Compound & Space group & System & Functional & Remark & Result & observed \\
\hline
HfPdCoGa & F-43m & - & SCAN & doubtful: it includes the strain energy of another functional's geometry & formation energy -0.69 eV per atom & - \\
SrHgF$_4$ & Cmcm & - & PET-MAD-S 1.6 (machine-learned potential) & without LO-TO splitting & highest phonon wavenumber at q = 0 (without LO–TO splitting) 517 cm-1 & - \\
V$_6$SnPb & Pm$\bar{3}$ & on the lattice of V6AlSn & HSE06 & - & theoretical E$_g$ 0.00 eV & - \\
KBiHf$_2$O$_6$ & R3 & - & optB88-vdW & - & cell volume per atom 14.2 A^3/atom & - \\
YTaN2O & P4mm & - & HSE06 & - & theoretical minimum direct energy gap 2.646 eV & YTaN2O (alloy, Pnma): band gap 2.1 eV (diffuse reflectance) \\
CaYSe$_2$ & R$\bar{3}$m & +1.5% biaxial strain in the (0001) plane & PET-MAD-S 1.6 (machine-learned potential) & - & cell volume per atom 25.2 A^3/atom & - \\
PbZrO$_3$ & P2$_1$/m & +2.4% uniaxial strain along [010] & PBEsol & - & theoretical E$_g$ 2.73 eV & - \\
Pd$_4$CuAg & C2/m & - & PET-OMAD-S (machine-learned potential) & - & lowest zone-centre optic mode frequency (negative when imaginary) 102.5 cm-1 & - \\
orthorhombic WP & - & +3.6% shear strain between [001] and [100] & PBEsol & - & theoretical E$_g$ 0.00 eV & unstrained WP (Pnma): band gap 0 eV (a metal, no gap) \\
GaBN$_2$ & P$\bar{6}$m2 & at 1 GPa & GW (G0W0@r2SCAN) & - & theoretical minimum direct energy gap 3.399 eV & - \\
Mn$_6$BSi$_2$ & P$\bar{6}$2m & spins alternating (0001) planes & r²SCAN & - & N(E) within ~0.2 eV of E$_F$ 0.511 states/eV per atom; electron spin polarization in an energy window around E$_F$ 88.67 %; maximum site-projected spin moment 3.262 μB; total energy relative to the ferromagnetically initialized calculation 99.92 meV per Mn atom & - \\
RbCrVCl$_6$ & P$\bar{3}$1c & +1% biaxial strain in the (0001) plane & r2SCANh & - & maximum site-projected spin moment 3.049 μB & - \\